DFT results

Ti2Ag3 (C2/m)
functional: GGA-PBEsol
net magnetization: 0.41 μB per atom

YSc3C2Se2 (P3m1)
functional: SCAN+rVV10
remark: doubtful: it includes the strain energy of another functional's geometry
ΔHf: -1.38 eV per atom

HfO₂ (hafnium oxide) (#137), [001], [110] shear strain component = +3.6%
functional: PET-MAD-S 1.6 (machine-learned potential)
remark: without LO-TO splitting
top zone-centre optical mode: 687 cm^-1
experimental value: unstrained HfO2 (monoclinic, P21/c): highest zone-centre phonon 774 cm⁻¹ (highest Raman-active mode, Raman spectroscopy)

Ta-Mo-Ni compound Ta₂MoNi (#123)
functional: HSE06
average DOS within approximately ±0.2 eV of the Fermi level: 0.620 states/eV per atom
⟨vF⟩: 3.981 10⁵ m/s
Hill shear modulus: 69.91 GPa
E_VRH: 190.4 GPa
elastic stiffness constant C11: 378.9 GPa
elastic stiffness constant C12: 189.8 GPa

BaAuAlGe₂ (barium gold aluminum germanide) (#107)
functional: HSE06
average DOS within approximately ±0.2 eV of the Fermi level: 0.304 states/eV per atom

Y-Pt-Au compound Y₂PtAu (#123)
functional: GGA-PBEsol
ΔHf: -1.01 eV per atom

RbCdInBr₆ (rubidium cadmium indium bromide) (#149), using the RbCdInCl₆ cell parameters
functional: r²SCAN
lowest zone-center optical phonon frequency (negative if imaginary): 30.15 cm^-1
average high-frequency dielectric constant: 3.319
mean long-wavelength refractive index: 1.822
Δn (ne − no): -0.110

Y5ScN6 (C2/m)
functional: PET-MAD-S 1.6 (machine-learned potential)
ΔHf: -2.01 eV per atom

Fe₃CoNi₂Zn₂N₂ (#69)
functional: r²SCAN
average DOS within approximately ±0.4 eV of the Fermi level: 0.446 states/eV per atom
spin polarization near the Fermi level: -52.03 %
highest Gamma-point phonon wavenumber of the calculated cell: 699.2 cm^-1
largest local magnetic moment (spin contribution): 2.438 μ_B

SnFe₂I₆ (tin iron iodide) (#12)
functional: r2SCAN+rVV10
net magnetization: 0.89 μB per atom

Y-Zr-Pt compound YZr₂Pt₃ (#123)
functional: HSE06
calculated band gap: 0.00 eV

Zn5S2Se2Te (I-4m2)
functional: r²SCAN
electron effective mass: 0.14 mₑ

YGaH6 (R-3m), -1% biaxial strain in the (0001) plane
functional: GGA-PBEsol
lowest zone-center optical phonon frequency (negative if imaginary): 135.4 cm^-1

wurtzite AlAs (#186), +1.2% [0001] uniaxial strain
functional: GFN1-xTB (tight binding)
average volume per atom: 21.8 Å^3/atom
experimental value: unstrained AlAs (F-43m): volume 22.67 Å³/atom (diffraction)

Cd₅HgSe₄Te₂ (#156), +1.5% [112̄0] uniaxial strain
functional: M06-2X
calculated Eg^dir: 2.929 eV

MgLa₂HfO₆ (magnesium lanthanum hafnium oxide) (#148), using the MgLa₂GeO₆ cell parameters
functional: r2SCAN+D3(BJ)
lowest zone-center optical phonon frequency (negative if imaginary): -63.98 cm^-1
average high-frequency dielectric constant: 4.522
mean long-wavelength refractive index: 2.127
Δn (ne − no): -0.087

Li₂O (lithium oxide) (#136), (001) plane strained biaxially by +1%
functional: WC
calculated band gap: 3.32 eV
experimental value: unstrained Li2O (Fm-3m): band gap 8.0 eV (single crystal)

reidite (ZrSiO₄) (#88), under an applied pressure of 15 GPa
functional: SCAN+rVV10
average volume per atom: 9.3 Å^3/atom
experimental value: ZrSiO4 (I41/a) at ambient pressure: volume 10.09 Å³/atom (diffraction)

Lu₂Ni₂Te (lutetium nickel telluride) (#187)
functional: r²SCAN
elastic stiffness constant C33: 132.7 GPa
elastic stiffness constant C44: 34.70 GPa
Hill-averaged Poisson ratio: 0.342
polycrystalline longitudinal elastic wave velocity vl: 3.712 km s⁻¹
polycrystalline transverse sound velocity: 1.818 km s⁻¹
Debye temperature from elastic constants: 220.2 K

Ga₂AlPN₂ (#156)
functional: SCAN
average DOS within approximately ±0.2 eV of the Fermi level: 0.058 states/eV per atom

Cu-Co-Pt-Ni compound Cu₂Co₂PtNi (#123), (001) plane strained biaxially by -1%
functional: SevenNet-l3i5 (machine-learned potential)
energy difference ΔE with respect to the unstrained lattice: 1.126 meV atom⁻¹
mean in-plane stress σ∥ (positive = tensile): -1.490 GPa

Y₄AsSbBi₂ (#10), using the Sc₄AsSbBi₂ cell parameters
functional: r²SCAN
average DOS within approximately ±0.2 eV of the Fermi level: 0.125 states/eV per atom

Cs-Rb-Ca-Bi compound CsRbCa₂Bi₂ (#99)
functional: TPSS
ΔHf: -0.76 eV per atom

Ba2PtH4 (I4/mmm)
functional: HSE06
calculated band gap: 2.35 eV